Simulation summary

DFT-LDA predicts that Ag2Se (P212121) (-0.75% biaxial strain in the (001) plane) (remark: doubtful: it relaxed to a cell whose proportions differ from the given one's by over 8%) has an E(ε) − E(0) of 0.606 meV/atom and a mean in-plane stress σ∥ (positive = tensile) of -0.682 GPa.
PBE+D3(BJ) predicts that Hf3ReS4Se4 (P3m1, trigonal) (at 4 gigapascals) has an a-axis length of 3.448 angstrom, a length of lattice vector c of 23.34 angstrom, a calculated density of 8.056 g/cm³, a mean distance to the closest neighbouring atom of 2.543 angstrom and a mean distance between the hafnium site and the 6 closest atoms of 2.582 angstrom.
PBE+D3(BJ) gives WMoSe2Te2 (P21/m, monoclinic) (under biaxial strain of +1.6% in the (001) plane) a distance from Se to its farthest first-shell neighbor of 2.693 angstrom and an out-of-plane strain ε⊥ for the (001) orientation of -2.178 %.
DFT (PBEsol) gives a 2D form of ordered W0.5Mo0.5S2 (+1% in-plane uniaxial strain perpendicular to the shortest lattice vector) a transverse in-plane strain ε_trans of -0.209 %.
DFT (PBEsol) predicts that Ga3P2As (P3m1, trigonal) ([1-100], [0001] shear strain component = +1.8%) (remark: doubtful) has a CBM effective mass of 0.18 m₀.
DFT (PBEsol) predicts that PdCoGeSi (Pm, monoclinic) has a volume per atom of 13.5 Å³/atom.
DFT (PBEsol) gives Hg6S5Te (P3m1) (on the lattice of Cd6S5Te) a calculated Eg of 0.00 eV.
DFT (PBEsol) gives CuCrS2 (R-3m, rhombohedral) (under uniaxial strain of -3% in the [0001] direction) a CBM effective mass of 0.64 m₀.
DFT (PBEsol) predicts that IrCo3GeSi3 (R3, rhombohedral) has a G_VRH of 98.53 GPa, a Young's modulus E in the Hill approximation of 259.3 GPa, a C11 of 357.6 GPa, a C12 of 166.8 GPa, a C13 of 165.8 GPa and a C33 of 399.7 GPa.
GW (G0W0 from LDA) predicts that tetragonal PbTiO3 (under biaxial strain of +0.8% in the (001) plane) has a calculated Eg of 3.15 eV.
DFT (PBE) gives cubic Na2S (under biaxial strain of +1% in the (001) plane) (remark: without LO-TO splitting) a top zone-centre optical mode of 194 cm^-1.
SevenNet-l3i5 (machine-learned potential) predicts that ordered NiGe0.25Si0.75 (Pm, monoclinic) (remark: without LO-TO splitting) has a top zone-centre optical mode of 362 cm^-1.
DFT (PBE) predicts that Mg3P2 (Pn-3m) (-1.5% biaxial strain in the (111) plane) has a lowest q = 0 optical phonon frequency ν_opt (minus sign if imaginary) of -40.81 cm^-1.
HSE06@PBE predicts that chalcopyrite MgSiP2 (I-42d) (+1.6% uniaxial strain along [001]) has a calculated min. direct gap of 2.035 eV. Experiment gives unstrained MgSiP2 (chalcopyrite, I-42d) a band gap of 2.34 eV (UV-vis-NIR transmittance).
DFT (PBEsol) predicts that phenacite-type Ge3N4 (P63 starting geometry) has a calculated Eg of 2.13 eV.
DFT (PBEsol) predicts that VAl3O6 (R3) (-3% biaxial strain in the (0001) plane) has a calculated Eg of 0.00 eV.
DFT (PBEsol) gives B3Sb2As (Imm2, orthorhombic) (under biaxial strain of -0.75% in the (001) plane) a lowest q = 0 optical phonon frequency ν_opt (minus sign if imaginary) of 121.0 cm^-1.
r2SCAN meta-GGA gives Sr4Ir3CrO12 (P-1, triclinic) a maximum local spin moment of 2.720 μB.
MACE-MPA-0 (machine-learned potential) gives CdZnO2 (R3m) a volume per atom of 14.6 Å³/atom.
DFT (PBE) predicts that nickeline (NiAs) (P63/mmc, hexagonal) (remark: without LO-TO splitting) has a top zone-centre optical mode of 274 cm^-1.
PW91 gives InAlAsSb (P3m1, trigonal) a volume per atom of 30.2 Å³/atom.
DFT (PBEsol) predicts that VNiP (F-43m, cubic) ([001], [110] shear strain component = +2.4%) has a mean density of states in a window of roughly ±0.2 eV centred on EF of 0.874 states/eV per atom, an avg. Fermi velocity vF of 1.807 10⁵ m/s, a spin polarization near the Fermi level of 57.56 %, a maximum local spin moment of 1.307 μB, an E(ε) − E(0) of 1.026 meV/atom and a shear stress σs of 1.077 GPa.
r2SCAN meta-GGA predicts that klockmannite CuSe (P63/mmc, hexagonal) (initial space group P63/mmc) (remark: doubtful: it includes the strain energy of another functional's geometry) has a ΔHf of -0.19 eV per atom. As measured, CuSe (P63/mmc) has a formation enthalpy of -39.5 kJ/mol (α, 298.15 K, direct synthesis calorimetry).
DFT (PBEsol) predicts that a 2D form of ZrSSe has a hole effective mass (harmonic mean over directions) of 0.197 m₀.
GW (G0W0 from PBEsol) predicts that AgAlO2 (P63/mmc, hexagonal) (under biaxial strain of +1.5% in the (0001) plane) has a calculated Eg of 2.79 eV. In experiments on unstrained AgAlO2 (β, cristobalite type), the band gap is 2.95 eV.
DFT (PBE) predicts that BiRuO3 (R3m, rhombohedral) has a net magnetization of 0.10 μB per atom.
PBE+D3 predicts that tetragonal LiInO2 (-3.6% biaxial strain parallel to (001), zero out-of-plane strain) has a calculated Eg of 2.01 eV. When LiInO2 (I41/amd) is measured, the optical gap is 4.0 eV (from a Tauc plot, at an unstated temperature, by diffuse reflectance, on a powder).
AM05 predicts that Mg3Na2P2S (P4/mmm) (on the lattice of Mg3Ag2P2S) has a calculated Eg of 0.00 eV.
MS2 gives ordered CdSe0.5Te0.5 (R3m, rhombohedral) a calculated Eg of 0.55 eV.
DFT (PBEsol) predicts that VTiCN (R3m, rhombohedral) (under uniaxial strain of +2.4% in the [0001] direction) has a volume per atom of 9.2 Å³/atom.
DFT-LDA predicts that defect chalcopyrite CdIn2Te4 (constrained to the CdGa2Te4 lattice) has a calculated min. direct gap of 0.676 eV. Measurements on unstrained CdIn2Te4 (I-4) find a smallest direct gap of 1.25 eV (293 K, unpolarized, optical absorption).
DFT (PBEsol) predicts that WNi (P4/mmm, tetragonal) (remark: without LO-TO splitting) has a top zone-centre optical mode of 225 cm^-1.